monoclinic zirconia (ZrO2) [C2/m, monoclinic] by GGA-PBE => average distance from the Zr site to its first coordination shell 2.107 Å
stishovite (SiO2) [P42/mnm] by GGA-PBEsol => atomic volume 8 A^3/atom [observed: volume 7.77 Å³/atom (diffraction)]
orthorhombic Al6 Cu2 Ni1 Ru3 [Cmmm, orthorhombic] by r²SCAN => maximum distance from Ru to its first-shell neighbors 3.033 Å
tetragonal Mo4 Ta1 Ti1 W2 [P4/mmm, tetragonal], (001)-plane biaxial strain: +0.75% by GGA-PBEsol => average DOS within approximately ±0.2 eV of the Fermi level 0.579 states/eV per atom, strain energy 2.390 meV per atom, average in-plane normal stress (+ tensile, − compressive) 3.659 GPa
hexagonal Al1 B1 N1 P1 [P-6m2, hexagonal] by r²SCAN+D3(BJ) => calculated lowest direct bandgap 0.980 eV
S1 Se1 W1, nanosheet by r²SCAN (remark: doubtful) => E_vac − E_CBM 4.2 eV
tetragonal Cs2 F4 Hg1 [I4/mmm, tetragonal], (001)-plane biaxial strain: -3% by LDA => strain energy 7.954 meV per atom, average in-plane normal stress (+ tensile, − compressive) -2.224 GPa
Heusler FeCo2In [Fm-3m, cubic], under an applied pressure of 6 GPa by GGA-PBEsol => average v_F 5.831 10⁵ m/s, maximum local spin moment 2.770 μB
orthorhombic lead zirconate (PbZrO3) [Amm2, orthorhombic] by GGA-PBE => ΔH_f -2.5 eV/atom
ScGe2GaSe5 [P3m1] by rVV10 => atomic volume 24 A^3/atom
rhombohedral Au1 In1 Sb2 [R3m, rhombohedral], in the unit cell of InGaSb2 by RPBE+D3 => average DOS within approximately ±0.2 eV of the Fermi level 0.658 states/eV per atom, average v_F 5.725 10⁵ m/s
cubic perovskite lead metagermanate by GGA-PBEsol (remark: without LO-TO splitting) => ω_max(Γ) 558 cm-1
tetragonal I2 Lu1 O2 Sc1 [P4mm, tetragonal], in the unit cell of LuScO2Br2 by PBE+D3(BJ) => frequency of the lowest Γ-point optical mode (negative values denote imaginary frequencies) 72.44 cm-1, average ε_∞ 6.244, isotropically averaged refractive index n(λ → ∞) 2.499, Δn (n_e − n_o) -0.180
Hf3GeO8 [Cmmm] by MACE-MPA-0+D3(BJ) (machine-learned potential) => ΔH_f -3.2 eV/atom
wurtzite GaAs [P63mc], -0.8% uniaxial strain along [1-100] by SevenNet-0 (machine-learned potential) => strain energy 0.338 meV per atom, applied uniaxial stress (σ > 0 for tension) -0.554 GPa
trigonal Ge1 Si2 [P3m1, trigonal], (11-20)-plane biaxial strain: -0.8% by PET-OMAD-S (machine-learned potential) (remark: without LO-TO splitting) => ω_max(Γ) 487 cm-1
Bi1 S1 Sb1 Te2, nanosheet, in-plane ε_xx = ε_yy = +4.5% by GGA-PBEsol (remark: without LO-TO splitting) => ω_max(Γ) 213 cm-1
cubic Ge1 Pt1 Zr1 [F-43m, cubic] by r²SCAN => electron effective mass m* 1.07 mₑ
monoclinic P3 Sb5 Zr4 [Pm, monoclinic] by LDA => average distance from the Sb site to its first coordination shell 2.963 Å
rhombohedral Cu1 H1 O6 V2 [R3, rhombohedral] by vdW-DF-C09 => ΔH_f -1.9 eV/atom
BeSeO4 [I-4] by B3LYP => calculated lowest direct bandgap 6.733 eV
hexagonal Li2 Mg1 Sn1 [P63/mmc, hexagonal] by GGA-PBEsol => elastic constant C44 15.24 GPa, ν_H 0.204, isotropic aggregate V_P 4.576 km/s, transverse wave speed c_T in a polycrystalline solid 2.791 km/s, Debye temperature from elastic wave velocities 331.3 K
tetragonal Al1 As4 Ga3 [P-4m2, tetragonal] by GGA-PBE (remark: without LO-TO splitting) => ω_max(Γ) 365 cm-1
rhombohedral copper gallium sulfide (CuGaS2) [R-3m, rhombohedral] by r²SCAN => average DOS within approximately ±0.2 eV of the Fermi level 0.284 states/eV per atom, average v_F 3.878 10⁵ m/s
trigonal Mo2 N3 W1 [P-3m1, trigonal], uniaxial strain ∥ [0001]: -1% by GGA-PBEsol => calculated E_g 0.0 eV
monoclinic As1 S6 Ta1 V2 [Cm, monoclinic] by PBE+D3(BJ) => volumetric mass density 4.905 g/cc, nearest-neighbor distance averaged over all atoms 2.266 Å, a 5.600 Å, cell length b 9.871 Å, lattice parameter c 6.962 Å, lattice angle β of the conventional cell 104.6 deg
CaHfO2I2 [P4mm], at 2 GPa by PBE+D3(BJ) => a 3.758 Å, lattice parameter c 8.800 Å, volumetric mass density 6.740 g/cc, nearest-neighbor distance averaged over all atoms 2.493 Å, avg. NN distance at the Hf site (4 neighbors) 2.050 Å
monoclinic zinc pyroarsenate (Zn2As2O7) [C2/m, monoclinic], (010)-plane biaxial strain: +1.2% by MACE-MPA-0 (machine-learned potential) => atomic volume 13 A^3/atom [observed: unstrained Zn2As2O7 (C2/c): volume 12.13 Å³/atom (240 K, diffraction)]
tetragonal barium iron niobate (Ba2FeNbO6) [I4/mmm, tetragonal] by r²SCAN (remark: doubtful: it includes the strain energy of another functional's geometry) => total energy with respect to the P4/mmm configuration with 33% unlike-atom pairs -40.16 meV per atom
tetragonal As2 Mg1 Na2 Zn1 [P-4m2, tetragonal], (001)-plane biaxial strain: -1% by LDA => frequency of the lowest Γ-point optical mode (negative values denote imaginary frequencies) 105.9 cm-1
trigonal S5 Se3 Zn8 [P3m1, trigonal], uniaxial strain ∥ [1-100]: +1% by PET-OMat-S (machine-learned potential) => strain energy 0.575 meV per atom, applied uniaxial stress (σ > 0 for tension) 0.845 GPa
rhombohedral copper indium telluride (CuInTe2) [R-3m, rhombohedral] by PET-MAD-S 1.6 (machine-learned potential) => ΔH_f -0.2 eV/atom [observed: CuInTe2 (I-42d): formation enthalpy -107.1 kJ/mol]